Simulation summary

[EAM (force field)] TaCu2Al (P63/mmc): bulk modulus = 94 GPa
[GGA-PBEsol] LiZr₄TiGe₄ (P4/m): bulk modulus = 122 GPa
[r²SCAN] Ba₄AsBr₅ (Immm): bulk modulus = 22 GPa
[PET-OMat-S (machine-learned potential)] TaIr2Al5 (I4/mmm), on the lattice of TaCo2Al5: bulk modulus = 228 GPa
[GGA-PBEsol] RhSbS (Pmn2₁), fixed RhAsS cell: bulk modulus = 244 GPa
[MACE-MPA-0 (machine-learned potential)] zinc-blende manganese(II) telluride (remark: not the ground state): bulk modulus = 37 GPa [experiment: MnTe (F-43m): bulk modulus 37 GPa (film, from Brillouin-scattering elastic constants)]
[PET-OMAD-S+D3(BJ) (machine-learned potential)] C₁₀H₆N₂O₂ (P-1): bulk modulus = 11 GPa
[rigid-ion Morse (force field)] Mg₈TiSi₃O₁₆ (Pm): bulk modulus = 117 GPa